CHGNet 0.3.0 (machine-learned potential) gives Ba₃MnSb₂O₆ (P3̄m1) (remark: without LO-TO splitting) a highest-frequency Γ mode without LO–TO splitting of 478 1/cm.

DFT-r2SCAN predicts that a two-dimensional (2D) nanosheet of PdP₂S₆ (C2) (layer number N = 1) has a conduction-band effective mass of 0.94 m0.

rev-vdW-DF2 predicts that As(Sn) in IrSn₂ (Fm3̄m) (site fraction 1/16) has a DOS within ~0.4 eV of E_F of 0.428 states/eV per atom.

DFT-r2SCAN gives the (110) surface of MgTaRuIr (F-43m) (19.8 Å film) a mean nearest-neighbour (NN) spacing of 2.655 angstrom, a film thickness measured between the outermost atomic centers of 18.51 angstrom and a minimum distance between any two atoms of 2.551 angstrom.

HISS gives Cu substituting for Ni in LiZrNiIn (F-43m) (1 in 8) (remark: doubtful) a total magnetic moment per cell of 0.500 μ_B and a largest atomic spin magnetic moment of 0.066 μ_B.

DFT-HSE06 predicts that a (001) slab of RhAsP (P2₁) (slab thickness = 13.7 Å) has a theoretical band gap of 0.00 eV.

optB86b-vdW predicts that ordered Hf₀.₃₇₅Zr₀.₅Ti₀.₁₂₅N (P3m1) (remark: doubtful: it includes the strain energy of another functional's geometry) has a formation energy per atom of -1.92 eV/atom.

DFT (LDA) predicts that a (001) slab of GaAl₂PAs₂ (Immm) (slab thickness = 22.7 Å) has a DOS within ~0.2 eV of E_F of 0.414 states/eV per atom.

DFT-r2SCAN gives Fr₂NiH₂F₂ (Fmmm) (remark: doubtful) a hole effective mass (harmonic mean over directions) of 7.264 m0.

DFT-HSE06 gives ordered Li₄Zn₀.₅Cd₀.₅N₂ (P2/m) a photon energy at which the absorption coefficient reaches 10 μm⁻¹ of 3.041 eV, a R at 589 nm of 20.30 %, a refractive index n (λ = 589 nm) of 2.640, an optical constant k at λ = 589 nm of 0.001, a refractive index n (λ = 193 nm) of 1.717 and an optical constant k at λ = 193 nm of 1.723.

PBEsol+U predicts that Ta(Zn) in B1 zinc(II) oxide (site fraction 1/27) has a theoretical width of the largest electronic gap close to E_F of 1.109 eV and a theoretical gap between the highest occupied and lowest unoccupied levels of 0.000 eV. Experiment gives undoped ZnO (P63mc) a band gap of 3.37 eV (powder, 10 K, photoluminescence).

PET-MAD-S 1.6 (machine-learned potential) predicts that Si(Ga) (site 3 of 4) in ordered Ga₀.₈₇₅Al₀.₁₂₅Sb (Amm2) (site fraction 1/14) has a substitutional energy of 1.01 eV.

DFT-PBEsol predicts that a (110) slab of AgTeSe₄ (P2/c) (slab thickness = 7.9 Å) has a specific surface energy of 0.11 J m⁻².

PET-OMat-S (machine-learned potential) gives Ga₂AsBi (I4̄2d) a Hill-averaged shear modulus G_H of 27.65 GPa, a modulus of elasticity (Hill average) of 68.46 GPa, an elastic stiffness constant C11 of 69.46 GPa, an elastic stiffness constant C12 of 30.89 GPa, an elastic stiffness constant C13 of 30.90 GPa and an elastic stiffness constant C33 of 67.58 GPa.

DFT-PBEsol predicts that a (112̄0) slab of ordered Ga₀.₂₅Al₀.₇₅P₀.₅As₀.₅ (P3m1) (slab thickness = 5.9 Å) has an ionisation energy of 5.55 eV.

DFT (LDA) gives a sheet of InGeS3 an ionisation energy of 5.62 eV.